DFT results

formula; symmetry; observed; method; result
antifluorite lithium telluride; -; -; r2SCAN; theoretical smallest direct gap 3.82 eV
rubidium scandium oxide (RbScO2); P63/mmc; -; HSE06; theoretical smallest direct gap 5.56 eV
Ba2ScSbO6; Fm-3m; band gap = 4.2 eV (powder, diffuse reflectance); HSE06; theoretical smallest direct gap 5.40 eV
potassium plumbate (K2PbO3); Cmc21; -; HSE06; "theoretical smallest direct gap 2.78 eV; theoretical E_gap with SO coupling 2.78 eV; theoretical density 4.94 g/cc; energy relative to competing phases -31 meV per atom"
Li2SnF6; P-31m; -; r2SCAN; theoretical smallest direct gap 6.37 eV
silver magnesium indium sulfide (AgMg2InS4); Pmn21; -; HSE06; theoretical smallest direct gap 2.87 eV
Na4BeAs2; R-3m; -; HSE06; theoretical smallest direct gap 1.44 eV
potassium bismuth fluoride (K3BiF6); Fm-3m; -; HSE06; theoretical smallest direct gap 6.00 eV